With r2SCAN, we obtain for GeSiTi [Cmcm, No. 63] a density of 5.42 g/cm³, an energy above competing phases of 55 meV/atom, a cohesive energy of 4.88 eV/atom and a states at Fermi level of 0.23 per eV per atom.

Calculations on a (102) slab of CaGe2Ni2 [I4/mmm, No. 139] (no spin) with r²SCAN+rVV10 yield a surface energy of 1.40 J/m2.

Calculations on GaO4Sb [P2_1/c, No. 14] with r2SCAN yield a lattice thermal conductivity in its best direction at 300 K by the Boltzmann equation in r2SCAN of 26.01 W/(m K).

Calculations on S4Sc3 [Cmmm, No. 65] with r2SCAN yield a plasma energy in r2SCAN of 3.66 eV, a resistivity at 300 K of a square wire 8 nm wide in r2SCAN of 44.8 μΩ cm, a phonon-limited resistivity at 77 K by Ziman's formula in r2SCAN of 2.13 μΩ cm, a Drude lifetime of the electrons at 300 K in r2SCAN of 15.8 fs, a rise of the phonon-limited resistivity with temperature at 300 K in r2SCAN of 0.396 % per K and a ratio of the highest to the lowest resistivity by direction in r2SCAN of 1.05.

With HSE06, we obtain for S4Sn3 [C2/m, No. 12] a complexity factor of the electrons in HSE06 of 2.1, an electron mass in HSE06, in the lightest direction of 0.10 mₑ, an electron mass in HSE06, in the heaviest direction of 1.12 mₑ, a least vertical distance from the electrons' band to the next, near its edge, in HSE06 of 1.94 eV, an assured complexity factor of the electrons in HSE06 of 2.1 and an assured density-of-states mass of the electrons in HSE06 of 0.34 mₑ.

With r²SCAN+rVV10, we obtain for a (021) slab of ScSe3Y [Cmcm, No. 63] a surface energy of 0.71 J/m2.

Calculations on BBrMg2N2 [C2/c, No. 15] with strained cells' stresses (r²SCAN) yield a longitudinal modulus, as AMSET was given it of 116 GPa.

Calculations on MgMoO4 [P-1, No. 2] (no spin) with r2SCAN yield a volume of 10.9 Å³/atom. Experimentally, MgMoO4 (C2/m) has a volume of 13.23 Å³/atom (293 K, diffraction).

Calculations on CaGd2Te4 [P2/m, No. 10] with Boltzmann equation in r²SCAN yield a share of the lattice thermal conductivity that is tunnelling between modes at 300 K by the Boltzmann equation in r2SCAN of 2.95 % and a mean width of the phonons, as a share of their frequency, at 300 K by the Boltzmann equation in r2SCAN of 1.30 %.

With r2SCAN, we obtain for Ti3Ni2Zn3 [R-3m] (spin-orbit: if heavy) a logarithmic mean energy of the phonons that couple in r2SCAN, with any correction for spin-orbit coupling of 14.7 meV and a product of λ and the phonons' mean square energy in r2SCAN, with any correction for spin-orbit coupling of 113 meV².

Calculations on As3O3S [R-3, No. 148] with r2SCAN yield a formation energy of -0.63 eV/atom.

With r2SCAN, we obtain for N2Zr5 [C2/c, No. 15] a phonon-limited resistivity at 300 K of 97.9 μΩ cm.

With perturbation theory (r²SCAN), we obtain for Ga4Sb2SnTe [I-4, No. 82] (temperature: 600, bands: hse06, carriers: electrons, doping: 19) an electronic permittivity, as AMSET was given it of 15.9.

With HSE06, we obtain for Bi4O11Ta2 [P-1, No. 2] a theoretical least direct gap of 4.08 eV.

Calculations on Bi3SbO7 [Cmcm] with a fit to the RPA's screening (on r²SCAN's bands) yield an inverse range of the screening of 1.33 Å⁻¹.

Calculations on Zn5Te4S [I-4] (temperature: 600, bands: hse06, carriers: electrons, doping: 19) with strained cells' stresses (r²SCAN+rVV10) yield a longitudinal modulus, as AMSET was given it of 93 GPa.

With phonons alone in r²SCAN, at 300 K, we obtain for O2Zr3 [R-3c, No. 167] a mean free path of electrons at 300 K in r2SCAN, with any correction for spin-orbit coupling of 11.6 nm and a phonon-limited resistivity at 300 K of 68.68 μΩ cm.

Calculations on CuNi3O6 [R3, No. 146] with r2SCAN yield a formation energy of -0.96 eV/atom.

Calculations on HoVO4 [I41/a] with r²SCAN, of the electrons alone, at long wavelengths yield a birefringence of 0.100 and a refractive index of 2.158.

With r2SCAN, we obtain for a (10-11) slab of Ge6Mn6Sc [P6/mmm, No. 191] a surface energy of 1.47 J/m2.

Calculations on BaO6Sr5 [C2/m, No. 12] with HSE06 yield a theoretical band gap of 4.44 eV.

Calculations on Al4CoFe3 [P4/mmm, No. 123] with r²SCAN, for the best-conducting or the mean polarisation (remark: above a zero of ε1 at 0.53 eV that is too damped to count) yield an energy of the lowest plasmon for the best-conducting or the mean polarisation of 19.06 eV.

Calculations on LaPd2Al2 [P4/nmm] with r2SCAN yield a phonon-limited resistivity at 300 K of 52.8 μΩ cm.

With r²SCAN+rVV10, we obtain for ordered CeSb0.8As0.2 [I4/mmm, No. 139] a density of 6.46 g/cm³, an energy above competing phases of 24 meV/atom, a cohesive energy of 5.01 eV/atom and a states at Fermi level of 0.55 per eV per atom.

Calculations on AlInO4Zn [Cmcm, No. 63] with r2SCAN yield a volume of 11.5 Å³/atom.

Calculations on delafossite AgAlO2 [R-3m] with G0W0 with the Bethe-Salpeter equation (from r²SCAN) yield an energy of the lowest direct exciton by G0W0 and the Bethe-Salpeter equation of 3.65 eV and a theoretical binding energy of the exciton that the optical gap counts of 0.51 eV.

Calculations on a (001) slab of CsTbTe4 [P4/nbm, No. 125] with r2SCAN (remark: may be polar) yield a surface energy of 0.55 J/m2.

Calculations on ordered AgGa0.5Al0.5O2 [P-3m1, No. 164] with r2SCAN yield a density of 6.80 g/cm³, an energy above competing phases of 9 meV/atom and a cohesive energy of 4.72 eV/atom.

Calculations on LiSe4Ta2 [P-3m1, No. 164] with r²SCAN+rVV10 yield a shear modulus of 38 GPa and a Young's modulus of 94 GPa.

With r2SCAN, we obtain for HfO4Sn [P2/c, No. 13] a formation energy of -2.84 eV/atom.

With PBE0, we obtain for MgO5Te2 [Pbcn, No. 60] a volume of 14.6 Å³/atom. Experiment gives it a volume of 14.44 Å³/atom (295 K, diffraction).

Calculations on a (100) slab of GeHgNa2Te4 [I-42m, No. 121] with r2SCAN yield a surface energy of 0.17 J/m2.